Computed values

We ran r2SCAN+rVV10 on B2 LiPd and found that its D_calc is 7.38 g/cm³, its decomposition energy (negative if stable) is 21 meV atom⁻¹, its E_coh is 3.39 eV per atom and its DOS at EF is 0.31 per eV per atom.
We ran r2SCAN+rVV10 on lithium hydrosulfide(103) surface in P4/nmm and found that its surface energy γ is 0.2 J/m2.
We ran r2SCAN+rVV10 on half-Heusler YPdBi in F-43m and found that its formation energy is -1.1 eV per atom.
When the (100) surface of BaLaRh4 in F-43m is calculated with DFT-PBE, the electron work function is 2.8 eV.
When (ZnTe)_(1−x)(CdTe)_x with x = 20% (Li doping 10^18.2 cm⁻³, S co-doping 10^20.7 cm⁻³, growth temp. 770 °C, anion share 0.96) is calculated with HSE (33% exact exchange) defect energies in mass action, the log10 of the hole concentration in cm⁻³ is 18.05, the log10(compensating charge concentration [cm^-3]) is 15.52, the log10 dopant solubility [cm^-3] is 19.95 and the supersaturation in energy terms is -0.131 eV.
When Sm2Bi4O9 in P2 is calculated with DFT-HSE06 (remark: 4f levels left out), the calculated minimum vertical gap between the valence and conduction bands is 2.14 eV.
We ran VASP (RPBE) on Cu/Ni(111), 160 °C, 100 Pa and found that its lowest energy of exchange with the subsurface layer is 0.26 eV, its energy barrier for O + H is 1.07 eV, its barrier to reaction between OH and H is 0.75 eV and its log₁₀(t_clean/s) is 2.19.
When Ca3SbO in Pm-3m is calculated with DFT-PBE, the calculated E_gap is 0.0 eV.
We ran DD-r2SCANH with spin-orbit coupling on Na2BaZnV2O8 in P-3m1 and found that its calculated E_gap is 6.7 eV.
When Co2GaGe2 in P-3m1 is calculated with the learned potential PET-OMATPES, at its own relaxed structure and not DFT's, the equilibrium volume predicted by a machine-learned interatomic potential is 13.37 Å^3/atom, the formation energy from a machine learning potential at its own optimized geometries is -0.091 eV per atom and the ML-potential decomposition energy (negative if stable, all structures relaxed with the same potential) is 44 meV atom⁻¹.
When LaThAl3 in Cmcm is calculated with DFT-r2SCAN, the formation energy is -0.5 eV per atom.
When K4ZnBeO4 in I222 is calculated with DFT-r2SCAN, the D_calc is 3.20 g/cm³, the decomposition energy (negative if stable) is 49 meV atom⁻¹ and the E_coh is 3.70 eV per atom.
We ran DFT-r2SCAN on Ca3Ni8Ag in R3m and found that its volume is 14 Å^3/atom.
When Li3BiS4 in P63/mmc is calculated with r2SCAN+rVV10, the D_calc is 3.99 g/cm³ and the E_coh is 3.44 eV per atom.
When Si2ON2 in Cmc21 is calculated with DFT-HSE06, the volume is 12 Å^3/atom. When it is measured, the volume is 11.82 Å³/atom (diffraction).
When ZnBeS2 in P-4m2 is calculated with DFT-r2SCAN, the high-frequency dielectric constant ε∞ (r2SCAN) is 5.20.
We ran VASP (PBE) on Y3Si5 on Si, La first, doped to 3 × 10²⁰ cm⁻³ and found that its Schottky barrier to the conduction band is 0.239 eV, its Fermi level depth in the slab's bands is 0.00 eV and its log10 of the p-type specific contact resistance is -8.78 Ω cm².
When Mn16Al26Pb5 in P4/mmm is calculated with DFT-r2SCAN, the volume is 16 Å^3/atom.
When Y2Ni2PbBi(001) surface in P-4m2 is calculated with DFT-r2SCAN (remark: on the Ni side of (001), nearest to Ni), the adsorption energy ΔE_ads of CH4 dissociated into neighboring fragments, calculated with r2SCAN is -0.45 eV.
When LaTaO2F4 in P63/m is calculated with DFT-r2SCAN, the total magnetic moment per atom is 0.0 Bohr magnetons per atom.
We ran DFT-r2SCAN on KBaSrIr in P3m1 and found that its calculated E_gap is 0.0 eV.
We ran DFT-r2SCAN on BaRh2(110) surface in P4332 and found that its electron work function is 2.4 eV.
We ran DFT-r2SCAN on K2Pt7 in R-3m and found that its total magnetic moment per atom is 0.0 Bohr magnetons per atom.
When CrOF in Pmmn is calculated with r2SCAN+U+rVV10, the D_calc is 4.50 g/cm³ and the decomposition energy (negative if stable) is 42 meV atom⁻¹.